{"compound": "HfZrO4", "space_group": "Pc", "system": "neutral Zr-on-Hf antisite, 24-atom cell", "method": "PBEsol", "computed largest spacing between adjacent energy levels near the Fermi level [eV]": 3.723, "computed gap between the highest occupied and lowest unoccupied levels [eV]": 3.723}
{"compound": "ZrSn4S10", "space_group": "P-3m1", "method": "LDA", "computed largest spacing between adjacent energy levels near the Fermi level [eV]": 0.735, "computed gap between the highest occupied and lowest unoccupied levels [eV]": 0.735}
{"compound": "HfTiSn2S8", "space_group": "C2/m", "system": "N substituting for S (next to 1 Hf and 2 Sn), 6.25% N", "method": "AM05", "computed largest spacing between adjacent energy levels near the Fermi level [eV]": 0.295, "computed gap between the highest occupied and lowest unoccupied levels [eV]": 0.000}
{"compound": "MgCd3O4", "space_group": "P-43m", "method": "PBE", "computed largest spacing between adjacent energy levels near the Fermi level [eV]": 0.545, "computed gap between the highest occupied and lowest unoccupied levels [eV]": 0.545}
{"compound": "BaScO2I", "space_group": "Cmcm", "method": "HSE06", "computed largest spacing between adjacent energy levels near the Fermi level [eV]": 4.181, "computed gap between the highest occupied and lowest unoccupied levels [eV]": 4.181}
{"compound": "InAlO3", "space_group": "P6_3/mmc", "method": "LDA", "computed largest spacing between adjacent energy levels near the Fermi level [eV]": 2.256, "computed gap between the highest occupied and lowest unoccupied levels [eV]": 2.256}
{"compound": "Mg2Zn3O5", "space_group": "Imm2", "system": "In on the Mg site (InMg), substitution level 1/6", "method": "r²SCAN+D3(BJ)-ATM", "computed largest spacing between adjacent energy levels near the Fermi level [eV]": 1.585, "computed gap between the highest occupied and lowest unoccupied levels [eV]": 0.000, "experiment": "Zn0.6Mg0.4O (alloy, wurtzite, P63mc): optical gap = 4.35 eV (film, 298 K, approximate, excitonic absorption edge, barrier layers, optical transmittance)"}
{"compound": "MnNiTi2O6", "space_group": "R3", "method": "PBEsol", "remark": "not the ground state", "computed largest spacing between adjacent energy levels near the Fermi level [eV]": 0.651, "computed gap between the highest occupied and lowest unoccupied levels [eV]": 0.049}
{"compound": "SrGe2", "space_group": "P-3m1", "system": "Ca substituting for Sr, 1 in 9", "method": "r²SCAN0", "computed largest spacing between adjacent energy levels near the Fermi level [eV]": 0.905, "computed gap between the highest occupied and lowest unoccupied levels [eV]": 0.905}
{"compound": "cotunnite-type SnCl2", "space_group": "Pnma", "system": "In on the Sn site (InSn), substitution level 1/8", "method": "HSE06@PBE", "computed largest spacing between adjacent energy levels near the Fermi level [eV]": 1.716, "computed gap between the highest occupied and lowest unoccupied levels [eV]": 0.942, "total spin magnetic moment of the cell [μ_B]": 1, "maximum local spin moment [μ_B]": 0.269, "experiment": "undoped SnCl2 (Pnma): band gap = 3.9 eV (300 K, diffuse reflectance)"}
{"compound": "CdZn4SSe4", "space_group": "Cm", "method": "HSE06@PBE", "computed largest spacing between adjacent energy levels near the Fermi level [eV]": 1.785, "computed gap between the highest occupied and lowest unoccupied levels [eV]": 1.785}
{"compound": "Bi2S3", "system": "P on the S site (PS) (3-fold site) in a sheet, 8.33% P doping", "method": "HSE06", "computed largest spacing between adjacent energy levels near the Fermi level [eV]": 1.062, "computed gap between the highest occupied and lowest unoccupied levels [eV]": 0.267, "total spin magnetic moment of the cell [μ_B]": 1, "maximum local spin moment [μ_B]": 0.198}